First-principles data

| compound | symmetry | system | experiment | theory | remark | result |
|---|---|---|---|---|---|---|
| InGa3S4 | - | sheet | - | DFT (PBEsol) | doubtful | CBM depth below vacuum 4.13 eV |
| vanadium oxide V2O5 | Pmmn | - | volume = 12.80 Å³/atom (292 K, diffraction) | DFT-LDA | - | cell volume per atom 11.5 A^3/atom |
| tin oxide SnO2 | P3_221 | (0001) face, 10.6 Å film | - | DFT (PBE) | - | E_surf 0.47 J/m^2 |
| zircon-type ThSiO4 | - | - | - | r2SCAN meta-GGA | - | bulk modulus 177 GPa |